Simulation summary

tetragonal BaSrF2Br2 (P4mm); r²SCAN; lattice parameter a: 4.377 Å; unit-cell edge length c: 7.418 Å; density: 4.940 g/cc; mean nearest-neighbor separation: 2.822 Å
NaAg3Br3I (P4/mmm); HSE; atomic volume: 26.6 Å³ per atom
trigonal RbNa5P2 (P3m1); HSE; electron band mass: 0.13 m_0
InGa2PSb2 (P3m1), at 2 GPa; PET-OMat-S (machine-learned potential); atomic volume: 27.8 Å³ per atom
monoclinic Rb2BiSbO4 (C2), under uniaxial strain of +1.5% in the [100] direction; r²SCAN; calculated lowest direct band-gap energy E_dir: 2.365 eV
rhombohedral K2H6GeO6 (R-3), in the K2H6PbO6 lattice; r²SCAN; ε_s: 7.5
trigonal RbKCd2Sb2 (P-3m1); r²SCAN; atomic volume: 36.0 Å³ per atom
monoclinic SrYAgSe3 (C2/m); GGA-PBEsol; atomic volume: 25.1 Å³ per atom
orthorhombic MnNiAl2 (Cmmm); PBEsol+DMFT; max. long-lived d moment (PM state): 2.171 μ_B; largest unscreened (instantaneous) d-shell local moment: 2.697 μ_B
hexagonal ScNb3Zr2 (P-62m), in the ScHf3Zr2 lattice; r²SCAN (remark: without LO-TO splitting); highest Γ-point phonon frequency: 211 1/cm
orthorhombic CuSiO3 (Pmma), +1% biaxial strain in (001), no Poisson relaxation; HSE06+D3(BJ) (remark: not the ground state); maximum local spin moment: 0.778 μ_B; strain energy per atom: 1.623 meV atom⁻¹; mean in-plane normal stress in the tension-positive convention: 2.281 GPa
rhombohedral ScIn2AlN4 (R-3m), at a pressure of 4 GPa; HSE; calculated band-gap energy: 2.99 eV
cubic Ca6ZrS8 (Fm-3m); r²SCAN (remark: without LO-TO splitting); highest Γ-point phonon frequency: 304 1/cm
rhombohedral RbLaSeTe (R3m); PET-OMAD-S (machine-learned potential); VRH shear modulus G: 11.00 GPa; Young's modulus (Voigt–Reuss–Hill average): 29.19 GPa; C11: 43.83 GPa; C12: 22.11 GPa; C13: 19.78 GPa; C33: 41.74 GPa
TiRu2 (Cmmm); PBEsol+DMFT; max. long-lived d moment (PM state): 0.171 μ_B; largest unscreened (instantaneous) d-shell local moment: 1.571 μ_B; m*/m_band: 1.208
rhombohedral In3Ga4P6As (R3m), (0001)-plane biaxial strain: +1.5%; MACE-MPA-0+D3(BJ) (machine-learned potential) (remark: without LO-TO splitting); highest Γ-point phonon frequency: 361 1/cm
Mg2SiO4 (Cmc21); r²SCAN; calculated band-gap energy: 5.75 eV [experiment: Mg2SiO4 (forsterite, Pnma): band gap = 8.7 eV (300 K, normal-incidence specular reflectance)]
beta-MgAgSb (P4/nmm), (100)-plane biaxial strain: +0.75%; GGA-PBEsol (remark: without LO-TO splitting); highest Γ-point phonon frequency: 209 1/cm
rhombohedral Sc2Se3 (R-3); r²SCAN; electron band mass: 1.09 m_0
tetragonal Ti5Ni3 (P4/mmm); r²SCAN; near-Fermi-level density of states (DOS, window half-width ≈ 0.2 eV): 0.964 states/eV per atom
orthorhombic NiSi2P3 (Imm2), under uniaxial strain of +1% in the [100] direction; MACE-MPA-0 (machine-learned potential); lowest optical-branch frequency at the BZ center (negative for an imaginary mode): 99.01 1/cm
CaAg4P2 (Cmmm), -0.8% biaxial strain in the (001) plane; r2SCAN+D3(BJ)-ATM; atomic volume: 18.0 Å³ per atom
zinc-blende InSb; GGA-PBEsol; atomic volume: 34.3 Å³ per atom [experiment: volume = 33.85 Å³/atom (diffraction)]
rhombohedral Ga3Al2N2Sb3 (R3m); r2SCAN+D4 (remark: doubtful: it includes the strain energy of another functional's geometry); formation energy per atom: 0.09 eV per atom
monoclinic SnPbHgO2Cl2 (Cm); RPA@r2SCAN (remark: doubtful: the cell and its end members may not have kept one structure); formation energy referenced to the C2/m phases of Pb2HgO2Cl2 and Sn2HgO2Cl2: -7.953 meV atom⁻¹
monoclinic Na2HfBr6 (C2/m); GGA-PBEsol; directionally averaged hole effective mass (harmonic mean): 1.457 m_0
orthorhombic Au3Ag4 (Immm), under uniaxial strain of +1.2% in the [010] direction; EAM (force field) (remark: without LO-TO splitting); highest Γ-point phonon frequency: 164 1/cm
rhombohedral GeSb2Se4 (R-3m), under uniaxial strain of -0.75% in the [0001] direction; r2SCAN+rVV10; lattice parameter a: 4.013 Å; unit-cell edge length c: 38.48 Å; density: 5.866 g/cc; mean nearest-neighbor separation: 2.793 Å; shortest Se nearest-neighbour distance: 2.784 Å; longest Se bond length in the first coordination shell: 2.994 Å
cubic SrCa3Pt (Pm-3m); r2SCAN+rVV10; atomic volume: 37.2 Å³ per atom
tetragonal ZrV2Al2 (P4/mbm); r2SCAN+SOC; formation energy per atom: -0.17 eV per atom
orthorhombic Tl2SBr3Cl3 (Fmm2); r²SCAN; atomic volume: 28.3 Å³ per atom
tetragonal Rb2AlH5 (P4/mmm), in the Cs2AlH5 lattice; GW (G0W0@r2SCAN); calculated band-gap energy: 4.47 eV